DFT results

Q: What does GW (G₀W₀@PBE) give for MoO$_3$-II?
A: The theoretical minimum vertical band gap is 4.026 eV.
In the lab, MoO3 (orthorhombic alpha-MoO3, Pnma) shows a smallest direct gap of 3.2 eV (nanostructure, diffuse reflectance spectroscopy).

Q: What does SevenNet-l3i5 (machine-learned potential) give for rutile GeO$_2$ in P4$_2$/mnm (under uniaxial strain of +0.8% in the [100] direction)?
A: The elastic strain energy is 0.338 meV atom⁻¹ and the uniaxial normal stress (compression negative) is 1.387 GPa.

Task: estimate the rev-vdW-DF2 result for In3GaSe2S2 in R3m (+2.4% biaxial strain in the (0001) plane, other dimensions held).
Answer: theoretical E$_{gap}$ 0.18 eV

Task: estimate the MACE-MPA-0 (machine-learned potential) result for monoclinic In$_2$N$_4$ScY in P2/m (under uniaxial strain of +0.5% in the [100] direction).
Answer: elastic strain energy 0.177 meV atom⁻¹ and uniaxial normal stress (compression negative) 0.871 GPa